DFT results

Calculations on Au replacing Hg (AuHg) in monoclinic HgCN2 (#14) (substitution level 1/8) with rVV10 yield a calculated largest energy gap near the Fermi level of 1.564 eV and a calculated HOMO-LUMO gap of 0.000 eV.
With DFT-LDA, we obtain for Cs2PdF4 (P4/mmm) a calculated largest energy gap near the Fermi level of 1.734 eV and a calculated HOMO-LUMO gap of 1.734 eV.
With HSE, we obtain for Hf replacing vanadium (Hf_V) (site 1 of 3) in monoclinic V5S8 (#12) (substitution level 1/10) a calculated largest energy gap near the Fermi level of 0.686 eV, a calculated HOMO-LUMO gap of 0.686 eV, a total spin moment per cell of 17 Bohr magnetons and a largest local magnetic moment (spin contribution) of 1.954 Bohr magnetons.
Calculations on a neutral Cs vacancy in CsMg3CdAs3 (Pmm2) (32-atom cell) with GGA-PBEsol yield a calculated largest energy gap near the Fermi level of 1.118 eV and a calculated HOMO-LUMO gap of 0.000 eV.
With rVV10, we obtain for Mo4S3Se2Te3 (Pm) a calculated largest energy gap near the Fermi level of 0.628 eV and a calculated HOMO-LUMO gap of 0.628 eV.
Calculations on rhombohedral ordered GaP0.75As0.25 (#160) with mBEEF yield a calculated largest energy gap near the Fermi level of 1.747 eV and a calculated HOMO-LUMO gap of 1.747 eV. In experiments on GaP0.75As0.25 (alloy, F-43m), the band gap is 2.12 eV (300 K, indirect, single-crystal epitaxial film, optical measurement).
With HSE, we obtain for a neutral P-on-As antisite in Rb2AsP2 (Fmmm) (50-atom cell) a calculated largest energy gap near the Fermi level of 1.316 eV and a calculated HOMO-LUMO gap of 1.316 eV.
With r²SCAN, we obtain for Cu replacing Mg (CuMg) in tetragonal KMg4Sb3 (#123) (substitution level 1/16) a calculated largest energy gap near the Fermi level of 0.948 eV and a calculated HOMO-LUMO gap of 0.000 eV.
With HSE, we obtain for monoclinic InGa7AsP7 (#6) (distant dopant pair) a calculated largest energy gap near the Fermi level of 2.045 eV and a calculated HOMO-LUMO gap of 2.045 eV.
Calculations on Sn replacing Si (SnSi) in orthorhombic CuSiO3 (#51) (doped with 25% tin) with SCAN0 (remark: not the ground state) yield a calculated largest energy gap near the Fermi level of 4.785 eV, a calculated HOMO-LUMO gap of 4.785 eV, a total spin moment per cell of 4 Bohr magnetons and a largest local magnetic moment (spin contribution) of 0.794 Bohr magnetons. Experiment gives undoped CuSiO3 (dehydrated dioptase, R-3) a band gap of 3.52 eV (powder, 300 K, UV-VIS reflectance).
Calculations on monoclinic Ga7P4As3 (#8) with HSE yield a calculated largest energy gap near the Fermi level of 1.974 eV and a calculated HOMO-LUMO gap of 1.974 eV.
With DD-RSH-CAM+SOC, we obtain for a neutral Se-on-Te antisite (site 3 of 4) in Ge7SSe2Te4 (Cm) (42-atom cell) a calculated largest energy gap near the Fermi level of 0.382 eV and a calculated HOMO-LUMO gap of 0.382 eV.
Calculations on W substituting for Ta in KLa2TaO6 (R3) (1 in 4) with optB86b-vdW yield a calculated largest energy gap near the Fermi level of 2.820 eV and a calculated HOMO-LUMO gap of 0.215 eV.
Calculations on Br replacing O (BrO) (site 3 of 8) in triclinic SiO2 (#1) (substitution level 1/32) with DFT-LDA yield a calculated largest energy gap near the Fermi level of 2.455 eV and a calculated HOMO-LUMO gap of 1.115 eV. In the lab, undoped SiO2 (α-quartz, P3121) shows a band gap of 8.9 eV.
Calculations on Tl replacing Hg (TlHg) in trigonal Mg3HgZn2Te6 (#156) (substitution level 1/4) with r²SCAN+rVV10 (remark: doubtful: the moment doesn't fit the electron count, so bands are partly filled on this k-mesh) yield a calculated largest energy gap near the Fermi level of 0.334 eV and a calculated HOMO-LUMO gap of 0.000 eV.
Calculations on tetragonal YAlN2 (#115) with r²SCAN yield a calculated largest energy gap near the Fermi level of 1.246 eV and a calculated HOMO-LUMO gap of 1.246 eV.